First-principles data

At the DFT (r2SCAN) level, Sr2TiRuO6 (space group P4/mmm) (+1.6% biaxial strain in the (001) plane) shows a calculated band gap Eg of 0.00 eV. At the GW (G0W0 from PBE) level, LiPO2 (space group P4mm) shows a calculated band gap Eg of 1.61 eV. At the rev-vdW-DF2 level, SnZnS2 (space group P4mm, No. 99) (under 1 GPa) shows a calculated band gap Eg of 0.00 eV. At the HSE06@PBE level, ZnCd2Mg3Se6 (space group P1, No. 1) (P1 chemical order, 50% hetero-pairs) shows a calculated band gap Eg of 2.47 eV. At the GW (G0W0 from PBE) level, perovskite-type RbNbO3 (space group Amm2) shows a calculated band gap Eg of 3.50 eV. At the PBE0@PBE level, CaZnO2 (space group P3m1) shows a calculated band gap Eg of 4.77 eV. According to DFT (PBEsol), Al3As2Sb (space group Cm, No. 8) (+3% biaxial (001) strain at constant perpendicular cell length) has a calculated band gap Eg of 1.00 eV. At the hybrid DFT (HSE06) level, GaIn2N3 (space group Imm2, No. 44) shows a calculated band gap Eg of 1.08 eV. According to DFT (LDA), an atomically thin sheet of InTe (biaxial in-plane strain ε = +0.5%) has a calculated band gap Eg of 1.56 eV. According to PBE+rVV10L, TiTa3B4 (space group Pm-3m, No. 221) (using the Ta3TiC4 cell parameters) has a calculated band gap Eg of 0.00 eV. According to HSEsol, CdK2SiSe4 (space group I-4, No. 82) has a calculated band gap Eg of 2.82 eV. At the rev-vdW-DF2 level, InPO3 (space group R3m, No. 160) (uniaxially strained by +1.5% along [11-20]) shows a calculated band gap Eg of 0.81 eV. According to DFT (LDA), AlInYN3 (space group P4mm, No. 99) (under 12 GPa) has a calculated band gap Eg of 0.00 eV. According to DFT (r2SCAN), Hf2NCl (space group P-6m2, No. 187) has a calculated band gap Eg of 0.00 eV. According to DFT (PBEsol), AlTa3C2 (space group P6_3/mmc, No. 194) (+0.75% isotropic strain within the (10-10) plane) has a calculated band gap Eg of 0.00 eV. According to GW (G0W0 from PBE), GeSi3 (space group R3m) (-1.2% biaxial strain in the (0001) plane) has a calculated band gap Eg of 0.93 eV. According to DFT (PBE), TiZrGe2Si2 (space group P2, No. 3) (+1% isotropic strain within the (001) plane) has a calculated band gap Eg of 0.00 eV. At the PW91 level, GaCuCoSb (space group Pmc2_1, No. 26) (+2% biaxial (001) strain at constant perpendicular cell length) shows a calculated band gap Eg of 0.00 eV. According to TPSS, HfSiO4 (space group I41/a) (on the lattice of HfGeO4) has a calculated band gap Eg of 4.73 eV. In the lab, unstrained HfSiO4 (amorphous) shows a band gap of 6.0 eV. At the DFT (PBE) level, V2CaPbO6 (space group P4/mmm, No. 123) shows a calculated band gap Eg of 0.00 eV. At the WC level, PbBaN2C2S2Cl2 (space group Pm, No. 6) (uniaxially strained by -2.4% along [010]) shows a calculated band gap Eg of 2.73 eV. At the HSE06@PBE level, SnHfSr2O6 (space group P4/mmm, No. 123) shows a calculated band gap Eg of 4.09 eV. At the TPSS level, rutile MgF2 (space group P4_2/mnm, No. 136) (input structure in space group 58, Pnnm) shows a calculated band gap Eg of 7.28 eV. Experiment gives it a band gap of 12.4 eV (reflectance). According to GLLB-SC, rutile-type SiO2 (under 9 GPa) has a calculated band gap Eg of 8.78 eV. As measured, SiO2 (P42/mnm) at ambient pressure has an optical gap of 8.75 eV (single crystal, 290 K, optical absorption threshold).